First-principles data

[r2SCAN] NaCaBiMoO6 [Pna21]: total magnetic moment per atom = 0.00 μB per atom
[r2SCAN+U] NiAl2SiO6 [R3]: formation energy from the elements = -2.81 eV per atom
[HSE06+D3] B15PN16 [R3m]: formation energy from the elements = -1.25 eV per atom
[r2SCAN] Pb12Ti11TcO35F [P1]: formation energy from the elements = -2.46 eV per atom
[HSE06] TlCa6La6Ga17O6S36 [P1]: calculated E_gap with SO coupling = 3.45 eV, density ρ = 3.85 g/cc, E_hull (compound itself excluded from the hull) = 13 meV atom⁻¹
[r2SCAN] Mg4As2Te [Fd-3m]: G-modulus = 25 GPa, elastic modulus = 65 GPa
[r2SCANh] Cu16Zn8HfGe7S32 [P-4]: total magnetic moment per atom = 0.00 μB per atom
[r2SCAN] KTi2CO2 [P63/mmc], (0001) surface: surface energy per unit area = 0.56 J m⁻²
[r2SCAN] Ti3Ge2N4 [P-3m1]: formation energy from the elements = -1.05 eV per atom
[r2SCAN+rVV10] Na2Y2Hg3 [I4/mmm]: cell volume per atom = 26.1 Å³ per atom
[r2SCAN] WRe2Fe2CoP3 [Pnma]: G-modulus = 155 GPa, elastic modulus = 398 GPa
[r2SCAN] V5Ga3O [P63/mcm]: G-modulus = 104 GPa, elastic modulus = 241 GPa
[r2SCAN+rVV10] C4H4I2 [P-1]: cell volume per atom = 16.2 Å³ per atom; vs experimental value: volume = 16.56 Å³/atom (90 K, diffraction)
[PBEsol] Ta6Nb3Tl3N4 [P63/mcm]: B_0 = 186 GPa
[r2SCAN+rVV10] PtTe4(0 0 1) [P2/m]: WF = 4.69 eV
[r2SCAN+rVV10] LiAgSiS3 [Cc]: calculated band gap E_g = 2.79 eV
[HSE06] RbNa2Al4Hf6N13 [P-3m1]: calculated band gap E_g = 2.20 eV
[r2SCAN] ScNiB2(1 5 1) [Cmcm], without spin polarization: surface energy per unit area = 2.41 J m⁻²
[r2SCAN] LiCu5Nb2S8 [I-4m2]: formation energy from the elements = -0.81 eV per atom
[HSE06] Li2CaSiO4 [I-42m]: calculated lowest direct bandgap = 7.80 eV
[r2SCAN] KCoO2 [P4/nmm]: cell volume per atom = 14.2 Å³ per atom; vs experimental value: volume = 14.36 Å³/atom (diffraction)
[r2SCAN+U] orthorhombic LaGaO3 [Pnma]: cell volume per atom = 11.8 Å³ per atom; vs experimental value: volume = 11.78 Å³/atom (diffraction)
[r2SCAN] Bi2MgS4 [Fd-3m], Pb on Bi's site: room-temperature linewidth of the acceptor emission band = 0.35 eV
[r2SCAN] Zr6Cu3Bi2Sb7 [P-4m2]: G-modulus = 46 GPa, elastic modulus = 120 GPa
[r2SCAN] Zr2Cu2Zn15 [R-3m]: formation energy from the elements = -0.19 eV per atom
[a learned potential, on slabs that it relaxed and DFT didn't] Rb3P7 [P-3]: Wulff-averaged surface energy from slabs optimized by a machine learning interatomic potential without DFT relaxation = 0.22 J m⁻², fractional contribution of the dominant facet family to the Wulff surface area, using MLFF-relaxed rather than DFT-relaxed slabs = 34 %, flatness of the equilibrium crystal shape from slabs relaxed with a machine-learning potential rather than DFT = 1.08, equilibrium crystal shape (ECS) elongation from MLFF-relaxed slabs without DFT relaxation = 1, sphericity of the equilibrium crystal shape from slabs relaxed with a machine-learning potential rather than DFT = 0.95
[r2SCAN] HfFe7Co16Sn7P [F-43m]: maximum on-site magnetic moment = 3.24 Bohr magnetons, magnetisation μ_0M = 1.24 T, Fermi-level spin polarization magnitude = 100 %, energy of the lowest non-ferromagnetic order relative to the ferromagnetic state = 27 meV per magnetic atom
[HSE06] In4SnS8 [R3m]: calculated band gap E_g = 1.33 eV; vs experimental value: In4SnS8 (Fd-3m): band gap = 2.0 eV (approximate)
[r2SCAN] LiBaAlAs2(0 1 3) [Fddd]: ionization energy = 4.13 eV
[r2SCAN] AgPtO3 [R-3]: density ρ = 9.22 g/cc, E_hull (compound itself excluded from the hull) = 64 meV atom⁻¹, cohesive energy = 3.81 eV per atom, total density of states (TDOS) at E_F = 0.51 per eV per atom
[r2SCAN] TiNi2Pt10Zn3(1 0 1) [P4/mmm] (remark: on the TiNiPt5Zn side of (101), O next to Ti, H to Pt): r2SCAN dissociative adsorption energy of H2O (adjacent fragments) = -1.64 eV
[r2SCAN+rVV10] Zn4Be12Se15(1 0 0) [I-43m]: surface energy per unit area = 0.98 J m⁻²